Calculated properties

formula  space group  case  theory  remark  result  measured
Fe3Ga2  R-3m  -  PBEsol+SOC  -  density of states within about 0.2 eV of the Fermi level 0.618 states/eV per atom; largest spin moment on one atom 1.984 μB; largest orbital moment on one atom, in size 0.059 μB  -
InCdRbCl6  P312, #149  -  r²SCAN  doubtful  hole mass (harmonic mean over directions) 7.533 m_e  -
LiH2N  -  neutral vacant H site in a sheet, 48-atom host supercell  TM  -  ionization energy 4.4 eV  -
Zn2SiO4 phase II  -  Nb-on-Si substitution, 1 in every 4 substituted  r²SCAN  -  lattice constant a 7.098 Å; lattice constant c 6.625 Å; change in volume per atom 5.375 %  -
BaLi2SiSSe3  Cm, #8  As-on-S substitution, 1 in every 8 substituted  GGA-PBEsol  -  net spin moment of the cell 1 μB; largest spin moment on one atom 0.278 μB  -
PdLaMg  P-62m, #189  (10-10) slab, 13.2 Å slab  r2SCAN+SOC  -  theoretical band gap 0.0 eV  -
Al2In4P3Sb2As  R3, #146  -  GGA-PBEsol  -  volume 27 Å³/atom  -
ZnCd2Te3  C2, #5  (100) slab, 20.2 Å slab  GAM  doubtful: it includes the strain energy of another functional's geometry  surface energy 0.2 J/m2  -
ordered In0.375Ga0.25Al0.375P  Pm, #6  Tl-on-In substitution (site 2 of 3), doped with 16.7% thallium  HSE  -  theoretical widest gap near the Fermi level 1.889 eV; theoretical gap between filled and empty levels 1.889 eV  -
AuBe12  I4/mmm, #139  neutral interstitial N atom, Au-rich limit, 52-atom supercell  MACE-MPA-0 (machine-learned potential)  -  formation energy 0.3 eV  -
Cu4ScLa  P6/mmm, #191  (10-10) slab, 3.7 Å slab  HISS  doubtful: it includes the strain energy of another functional's geometry  surface energy 1.4 J/m2  -
Ga3Ti7Hf3Sb3  P-62m, #189  In-on-Sb substitution, 1 in every 6 substituted  HSE  -  density of states within about 0.4 eV of the Fermi level 0.446 states/eV per atom  -
CuAgHf2  P4mm, #99  neutral interstitial B atom, 32-atom host supercell, chemical potentials taken from the elemental phases  r2SCAN+SOC  doubtful: it includes the strain energy of another functional's geometry  formation energy 0.5 eV  -
Cu2IrMg3  P-3m1, #164  (10-10) slab, 11.4 Å slab  DFT-LDA  -  work function 4.0 eV  -
ScAg5  F-43m  -  r²SCAN  -  formation energy 0.0 eV/atom  -
AgGeSiP3  P1, #1  -  r²SCAN  -  density of states within about 0.4 eV of the Fermi level 0.101 states/eV per atom; shear modulus (Hill average) 41.57 GPa; Young's modulus (Hill average) 107.4 GPa; Poisson's ratio (Hill average) 0.292; longitudinal speed of sound in a polycrystal 5.841 km/s; transverse speed of sound in a polycrystal 3.165 km/s  -
Hf2CSn  R3m, #160  -  r2SCAN+SOC  -  density of states within about 0.2 eV of the Fermi level 0.329 states/eV per atom; mean Fermi velocity 6.717 10⁵ m/s  -
Zr2RuSi2  Immm  -  vdW-DF2  -  density of states within about 0.4 eV of the Fermi level 0.623 states/eV per atom  -
VFePt2  Pmmn  (100) surface, 6.4 Å film  GGA-PBEsol  doubtful  mean distance to the nearest neighbour 2.590 Å; distance between the film's outermost nuclei 4.266 Å; shortest distance between two atoms 2.571 Å  -
YTaO4  I41/amd  -  GGA-PBEsol  -  formation energy -3.2 eV/atom  YTaO4 (M' monoclinic, P2/c): formation enthalpy -2067 kJ/mol (powder, 298 K, oxide melt solution calorimetry with literature oxide enthalpies)
ordered AlP0.5As0.25Sb0.25  P3m1, #156  (11-20) slab, 10.0 Å slab  HSE  -  theoretical band gap 1.7 eV  -
ordered Ba0.25Ca0.75MgPH  I4mm, #107  -  HSE  -  theoretical band gap 1.8 eV  -
Ga4AuRh3La2  P-4m2, #115  neutral vacant Rh site (4-fold site), 30-atom host supercell  r²SCAN  -  density of states within about 0.4 eV of the Fermi level 0.653 states/eV per atom  -
Ni3CuIr4  Fmm2, #42  -  r²SCAN  -  density of states within about 0.4 eV of the Fermi level 1.226 states/eV per atom; energy of mixing from IrNi and IrCu in the Pmmn structure 7.053 meV/atom  -
In2Co  Fddd, #70  (100) slab, 3.9 Å slab  HSE  -  net magnetic moment 0.6 μB/atom  -
FeSn  -  (10-11) film, about 8 Å thick  r²SCAN  -  net magnetic moment 1.3 μB/atom  -
V2AlC MAX phase  P63/mmc  Sb substituting for Al, 1 in 8  OFR2  -  density of states within about 0.4 eV of the Fermi level 0.592 states/eV per atom  -
In6NPAs4  Pm, #6  Se-on-As substitution (site 2 of 4), 1 in every 8 substituted  PET-OMAD-S+D3(BJ) (machine-learned potential)  -  substitution energy -0.6 eV  -
SnBeSb2  -  (110) slab, thickness t ≈ 11 Å (ordered-cell indices), As substitution at the outermost Sb sites  r²SCAN  -  theoretical smallest direct gap 0.433 eV  -
Co2Ga2Sn  P-3m1  Si substituting for Ga, 25% Si  mBEEF  -  density of states within about 0.4 eV of the Fermi level 0.571 states/eV per atom  -
AcCsCl4  Fd-3m, #227  -  r²SCAN  -  formation energy -2.6 eV/atom  -
Zr3MgN  Pmmm, #47  neutral interstitial O atom, 30-atom host supercell  DFT-LDA  -  density of states within about 0.4 eV of the Fermi level 0.641 states/eV per atom  -